PET-OMAD-S (machine-learned potential) gives luzonite Ga0.75Al0.25As a volume of 22.8 Å³ per atom.
GGA-PBE predicts that FeSn2 (Fmmm, #69) (-1% [001] uniaxial strain) has a volume of 19.0 Å³ per atom. Experimentally, unstrained FeSn2 (I4/mcm) has a volume of 18.92 Å³/atom (295 K, diffraction).
GGA-PBEsol gives Pd (Fm-3m) a volume of 14.5 Å³ per atom. In the lab, it shows a volume of 14.71 Å³/atom (diffraction).
GGA-PBE gives ordered Hf1.5Ti0.5N (Amm2, #38) (-1.2% [001] uniaxial strain) a volume of 14.6 Å³ per atom.
GGA-PBE gives TaVO5 (I4mm) a volume of 17.4 Å³ per atom. Experiment gives TaVO5 (Pnma) a volume of 16.19 Å³/atom (diffraction).
GGA-PBE predicts that KO6ScTi2 (Amm2, #38) (P = 10 GPa) has a volume of 11.3 Å³ per atom.
Stillinger-Weber (force field) predicts that CdZnSe2 (R3m) has a volume of 25.1 Å³ per atom.
SevenNet-0 (machine-learned potential) gives MgAg2SiTe4 (Aem2) a volume of 32.3 Å³ per atom.
PBEsol+D3(BJ) predicts that BaFSbZn (P4/nmm, #129) has a volume of 22.4 Å³ per atom. Experiment gives it a volume of 24.08 Å³/atom (293 K, diffraction).
GGA-PBE gives CuIn4GaS8 (F-43m) (-2% biaxial strain in the (111) plane) a volume of 21.3 Å³ per atom.
optB88-vdW predicts that O6RuSr2Ti (P4/mmm, #123) (under biaxial strain of +1.5% in the (001) plane) has a volume of 12.5 Å³ per atom.
PET-OMAD-S (machine-learned potential) predicts that CuO (P42/mnm) has a volume of 11.6 Å³ per atom. In the lab, CuO (C2/c) shows a volume of 10.13 Å³/atom (diffraction).